Computed values

Crystal, Space group, Case, Method, Remark, Result, observed
rhombohedral CaBi₂HfO₆, R3, "biaxially strained by -3.6% in the (0001) plane, cell otherwise fixed", r²SCAN, -, "mean in-plane stress, positive in tension -11.83 GPa", -
rhombohedral Ta₂PtAl₃, R-3m, lattice fixed to that of Ta₂CoAl₃, GGA-PBEsol, -, resistivity from phonons at 300 K (in the basal plane) 18.08 μΩ cm; resistivity from phonons at 300 K (along c) 12.07 μΩ cm; electron-phonon coupling constant λ 0.213; electrons' mean free path at 300 K 10.43 nm, -
rhombohedral Sn₂AsS, R-3m, -, GGA-PBEsol, -, volume 23 Å³ per atom, -
beta-Si3N4, P63/m, +1.5% biaxial strain in the (0001) plane, r2SCAN+rVV10, -, volume 11 Å³ per atom, "unstrained Si3N4 (P63/m): volume = 10.40 Å³/atom (295 K, diffraction)"
ZrSnS2Te2, P3m1, -, DFT-LDA, -, lowest optical phonon at the zone centre (negative if imaginary) 23.63 cm⁻¹, -
MgZn3Te2SSe, Amm2, -, SevenNet-l3i5 (machine-learned potential), -, shear modulus (Hill average) 19.14 GPa; Young's modulus (Hill average) 50.93 GPa; highest zone-centre vibration of the computed cell 330.4 cm⁻¹; energy of mixing from MgZn3S3Se and MgZn3Te3Se in the Amm2 structure 1.761 meV/atom; Poisson's ratio (Hill average) 0.330; longitudinal speed of sound in a polycrystal 4.057 km/s, -
Al8P5Sb3, Pm, +1.5% biaxial strain in the (010) plane, HSE, -, "calculated smallest direct gap 1.120 eV; energy relative to the unstrained cell 5.046 meV/atom; mean in-plane stress, positive in tension 2.276 GPa", -
cubic TiNiCuAl, F-43m, -, r²SCAN, -, volume 13 Å³ per atom, -
Mg2HgPb, Fm-3m, -, BLYP, -, longitudinal speed of sound in a polycrystal 2.227 km/s; transverse speed of sound in a polycrystal 0.733 km/s; elastic Debye temperature 85.10 K, -
rhombohedral ordered CaS₀.₅Se₀.₅, R-3m, -0.75% isotropic strain within the (0001) plane, PET-OMAD-S (machine-learned potential), -, "energy relative to the unstrained cell 0.847 meV/atom; mean in-plane stress, positive in tension -0.768 GPa", -
monoclinic BaTaNbO₆, Cm, uniaxial strain ε = +0.75% along [001], GGA-PBEsol, -, lowest optical phonon at the zone centre (negative if imaginary) 81.92 cm⁻¹; mean electronic relative permittivity 4.077; long-wavelength refractive index (mean over directions) 2.019, -
rhombohedral La₂SbSe, R-3m, -, GGA-PBEsol, -, lowest optical phonon at the zone centre (negative if imaginary) 99.67 cm⁻¹; resistivity from phonons at 300 K (in the basal plane) 28.61 μΩ cm; resistivity from phonons at 300 K (along c) 24.03 μΩ cm; electron-phonon coupling constant λ 0.268; electrons' mean free path at 300 K 8.315 nm, -
monoclinic TiSi₃Ge₄, Pm, -, r²SCAN, -, volume 20 Å³ per atom, -
MgCdO2, Pmmn, -, mBJ, -, hole mass (harmonic mean over directions) 1.432 m_e, -
orthorhombic TaW₂MoP₄, Amm2, -, OFR2, -, volume 15 Å³ per atom, -
Ga3P2Sb, Imm2, -, GAM, doubtful, mean electronic relative permittivity 11.14; long-wavelength refractive index (mean over directions) 3.337, -
monoclinic K₂ThCl₄IBr, Cm, -, PET-OMat-S (machine-learned potential), without LO-TO splitting, highest zone-center phonon 281 cm⁻¹, -
orthorhombic KTlSeS, Ima2, uniaxial strain ε = +0.75% along [010], r²SCAN, -, lowest optical phonon at the zone centre (negative if imaginary) 42.13 cm⁻¹; mean electronic relative permittivity 5.962; long-wavelength refractive index (mean over directions) 2.442, -
Sc4AlN5, Immm, -, rev-vdW-DF2, -, calculated band gap 0.2 eV, -
trigonal Ca₃SSe₂, P-3m1, -, optPBE-vdW, -, hole mass (harmonic mean over directions) 0.466 m_e; shear modulus (Hill average) 35.80 GPa; Young's modulus (Hill average) 87.33 GPa; elastic constant C11 97.12 GPa; elastic constant C12 26.26 GPa, -
Sr4AsSe2I, P2/m, -, HSE, -, volume 33 Å³ per atom, -
monoclinic Mg₂SnPbS₂Se₂, Cm, -, PET-OMAD-S+D3(BJ) (machine-learned potential), -, transverse speed of sound in a polycrystal 2.348 km/s; elastic Debye temperature 280.2 K, -
orthorhombic perovskite lanthanum gallate, -, "biaxially strained by +1.5% in the (001) plane, cell otherwise fixed", r²SCAN, -, mean distance to the nearest neighbour 2.083 Å; shortest distance from Ga to its first shell of neighbours 1.993 Å; longest distance from Ga to its first shell of neighbours 2.013 Å, -
tetragonal ZrNbCu₂Si₄, P4mm, -, GGA-PBEsol, -, bulk modulus 160 GPa, -
trigonal niobium subcarbide, P-3m1, -, optB88-vdW, without LO-TO splitting, highest zone-center phonon 606 cm⁻¹, -
monoclinic potassium fluoroselenite, P2₁/m, uniaxial strain ε = -0.8% along [100], optB86b-vdW, -, calculated smallest direct gap 3.795 eV, -
La2SeSCl2, Pmn21, -, HSE, -, hole mass (harmonic mean over directions) 0.713 m_e; shear modulus (Hill average) 30.46 GPa; Young's modulus (Hill average) 78.92 GPa; highest zone-centre vibration of the computed cell 250.0 cm⁻¹; energy of mixing from LaSeCl and LaSCl in the Pnma structure 6.035 meV/atom; Poisson's ratio (Hill average) 0.295, -
NaRhF6, R-3, -, r2SCAN+D3(BJ), -, volume 14 Å³ per atom, -
tetragonal NiCuTe, P4/nmm, -, GGA-PBEsol, -, "elastic constant C33 197.7 GPa; elastic constant C44 40.47 GPa; Drude plasma energy (mean over directions) 4.584 eV; Drude plasma energy (in the basal plane) 4.686 eV; Drude plasma energy (along c) 4.372 eV; resistivity times mean free path, ρλ (mean over directions) 12.15 10⁻¹⁶ Ω m²", -
monoclinic Ra₂SrCaBr₈, C2/m, uniaxial strain ε = +1% along [010], r²SCAN, -, longest distance from Sr to its first shell of neighbours 3.298 Å, -
trigonal AuCuCoSn, P3m1, pressurized to 5 GPa, GGA-PBEsol, -, "resistivity times mean free path, ρλ (in the basal plane) 11.21 10⁻¹⁶ Ω m²; resistivity times mean free path, ρλ (along c) 15.18 10⁻¹⁶ Ω m²", -
HfCoNiSi3, R3m, "+1% biaxial strain in the (0001) plane, other dimensions held", PET-OMAD-S (machine-learned potential), -, lowest optical phonon at the zone centre (negative if imaginary) 106.3 cm⁻¹, -